First-principles data

According to MACE-MPA-0 (machine-learned potential), LuOsH₆ (R3̄m) (remark: without LO-TO splitting) has a highest zone-center phonon of 2042 cm-1. According to r²SCAN+rVV10, SnPbGe₂Te₆ (P312) (-0.5% equibiaxial strain in (0001)) (remark: without LO-TO splitting) has a highest zone-center phonon of 272 cm-1. At the PET-OMat-S (machine-learned potential) level, LiAgGa₂Te₄ (I4̄) (uniaxial strain ε = +3.6% along [110]) (remark: without LO-TO splitting) shows a highest zone-center phonon of 291 cm-1. At the r²SCAN+D3(BJ) level, TeSe₂ (R3̄m) (uniaxial strain ε = +1% along [11̄00]) (remark: without LO-TO splitting) shows a highest zone-center phonon of 219 cm-1. According to PET-OMat-S+D3(BJ) (machine-learned potential), GaSbSe₄ (P4̄2c) (remark: without LO-TO splitting) has a highest zone-center phonon of 278 cm-1. According to PBEsol+D4+SOC, Ca₂SeF₂ (I4/mmm) (remark: without LO-TO splitting) has a highest zone-center phonon of 366 cm-1. According to SG4, NbCo₄Al (F4̄3m) (remark: without LO-TO splitting) has a highest zone-center phonon of 408 cm-1. According to r²SCAN, L12 VPd₃ (+2.4% biaxial strain in (111), no Poisson relaxation) (remark: not the ground state; without LO-TO splitting) has a highest zone-center phonon of 194 cm-1. At the PBEsol level, Y₂GeO₅ (Cmc2₁) (+2% equibiaxial strain in (001)) (remark: without LO-TO splitting) shows a highest zone-center phonon of 788 cm-1. At the r²SCAN level, V3Ni2 (I4/mmm) (+1% uniaxial strain along [001]) (remark: without LO-TO splitting) shows a highest zone-center phonon of 305 cm-1. At the PBEsol level, L10 VIr (P4/mmm) (+5.4% shear strain between [110] and [001]) (remark: without LO-TO splitting) shows a highest zone-center phonon of 263 cm-1. According to PET-OMat-S (machine-learned potential), NbRh (P2/m) (remark: without LO-TO splitting) has a highest zone-center phonon of 203 cm-1. At the r²SCAN level, rock-salt BaO (Fm-3m) (remark: doubtful: two programs disagree under PBEsol; without LO-TO splitting) shows a highest zone-center phonon of 105 cm-1. When it is measured, the highest zone-centre phonon is 146 cm⁻¹ (infrared TO mode). According to PBEsol, W5Ti3 (Pm) (remark: without LO-TO splitting) has a highest zone-center phonon of 319 cm-1. According to PBEsol, Lu₄SnC₂Sb (P6̄m2) (remark: without LO-TO splitting) has a highest zone-center phonon of 514 cm-1. At the r²SCAN level, Mg3S2Se (Immm) (remark: without LO-TO splitting) shows a highest zone-center phonon of 281 cm-1. At the PET-MAD-S 1.6 (machine-learned potential) level, CdSn₂Se₂Te (P3m1) (+3% equibiaxial strain in (0001)) (remark: without LO-TO splitting) shows a highest zone-center phonon of 140 cm-1. According to LDA, P₂Se (P2₁/m) (-1.5% equibiaxial strain in (001)) (remark: without LO-TO splitting) has a highest zone-center phonon of 462 cm-1. According to CHGNet 0.3.0 (machine-learned potential), CoSn2 (I4/mcm) (+3% uniaxial strain along [110], other dimensions held) (remark: without LO-TO splitting) has a highest zone-center phonon of 113 cm-1. According to r²SCAN, Mg₆IrRh₂Cu₃ (C2/m) (P = 12 GPa) (remark: without LO-TO splitting) has a highest zone-center phonon of 392 cm-1. According to SevenNet-0 (machine-learned potential), Mg₃Te₂Se (Immm) (remark: without LO-TO splitting) has a highest zone-center phonon of 214 cm-1. According to PET-MAD-S 1.6 (machine-learned potential), NiPdAg₂O₄ (P2/m) (-1% equibiaxial strain in (001)) (remark: without LO-TO splitting) has a highest zone-center phonon of 677 cm-1. At the MACE-MPA-0 (machine-learned potential) level, CsRbCa2Bi2 (P4mm) (remark: without LO-TO splitting) shows a highest zone-center phonon of 159 cm-1. According to vdW-DF2, ScGaAl₂N₄ (Pmm2) (remark: without LO-TO splitting) has a highest zone-center phonon of 673 cm-1. At the r²SCAN level, Sn₃Ge₂Si (I4̄m2) (remark: without LO-TO splitting) shows a highest zone-center phonon of 339 cm-1. According to r²SCAN, D019 WCo₃ (P6₃/mmc) (uniaxial strain ε = -2% along [0001]) (remark: without LO-TO splitting) has a highest zone-center phonon of 306 cm-1. At the AM05 level, Pb₂HfOS₃ (Immm) (remark: without LO-TO splitting) shows a highest zone-center phonon of 512 cm-1. According to EAM (force field), TiPdNiAu (I4̄m2) (remark: without LO-TO splitting) has a highest zone-center phonon of 242 cm-1. According to MACE-MPA-0 (machine-learned potential), YCo2Ge2 (I4/mmm) (+1.5% biaxial strain in the (001) plane) (remark: without LO-TO splitting) has a highest zone-center phonon of 269 cm-1. According to optB88-vdW, CdHgS₂ (P4̄m2) (P = 2 GPa) (remark: without LO-TO splitting) has a highest zone-center phonon of 288 cm-1. According to PET-OMAD-S (machine-learned potential), Al2CO (P-4m2) (remark: without LO-TO splitting) has a highest zone-center phonon of 785 cm-1. At the PET-OMat-S (machine-learned potential) level, MgCu2VTe4 (I-42m) (remark: without LO-TO splitting) shows a highest zone-center phonon of 272 cm-1.